hexagonal Tb(OH)3 (P63/m)
functional: r2SCAN
cell volume per atom: 8.7 Å^3/atom
experiment: volume = 8.86 Å³/atom (diffraction)

SrMgCr2O8 (P-3m1)
functional: r2SCAN
cell volume per atom: 14.5 Å^3/atom

Ba2 Se2 Te1 (I4/mmm)
functional: r²SCAN+rVV10
cell volume per atom: 34.1 Å^3/atom

Ba1 Cu1 Ga1 Ni1 (R3m)
functional: r2SCAN
cell volume per atom: 21.6 Å^3/atom

Co1 Mn1 Si2 (P4/mmm)
functional: r2SCAN
cell volume per atom: 10.3 Å^3/atom

Mn1 Sn2 Y2 (C2/m)
functional: r2SCAN
cell volume per atom: 25.0 Å^3/atom

K2Tl2IrO6 (C2/m)
functional: r2SCAN
cell volume per atom: 16.2 Å^3/atom

Au5 Mn1 Pd12 (C2/m)
functional: r2SCAN
cell volume per atom: 15.6 Å^3/atom

W3Rh5 (Cmmm)
functional: r2SCAN
cell volume per atom: 14.4 Å^3/atom

La1 Si4 Sr2 (Immm)
functional: r2SCAN
cell volume per atom: 24.8 Å^3/atom

Hf4NiGa (P4/mcc)
functional: r2SCAN
cell volume per atom: 18.7 Å^3/atom

Ca2PdO3 (Immm)
functional: r2SCAN
cell volume per atom: 13.1 Å^3/atom

KCuAm2S4 (Cmcm)
functional: r2SCAN
cell volume per atom: 23.9 Å^3/atom

CeY2NpO8 (Pmmm)
functional: r2SCAN
cell volume per atom: 12.7 Å^3/atom

Ca1 Ge1 Ir2 Ti1 (I-4m2)
functional: r2SCAN
cell volume per atom: 18.5 Å^3/atom

VTeS2 (P2/m)
functional: r²SCAN+rVV10
cell volume per atom: 22.3 Å^3/atom

Rb2Ca2SbP (P4mm)
functional: r²SCAN+rVV10
cell volume per atom: 36.2 Å^3/atom

Mg3Rh3As (R-3m)
functional: r2SCAN
cell volume per atom: 16.0 Å^3/atom

Au2 Cs1 K1 (Amm2)
functional: r2SCAN
cell volume per atom: 36.7 Å^3/atom

Au1 Y2 Zn7 (P-4m2)
functional: r2SCAN
cell volume per atom: 18.0 Å^3/atom

B4 Os1 Pu1 (Pbam)
functional: r2SCAN
cell volume per atom: 10.3 Å^3/atom

Cu1 O3 Ta1 (Pnma)
functional: r2SCAN
cell volume per atom: 11.2 Å^3/atom

Br8 Ra3 Rb2 (C2/m)
functional: r²SCAN+rVV10
cell volume per atom: 49.0 Å^3/atom

Au5 Ga1 Mg2 (I4/mmm)
functional: r2SCAN
cell volume per atom: 17.2 Å^3/atom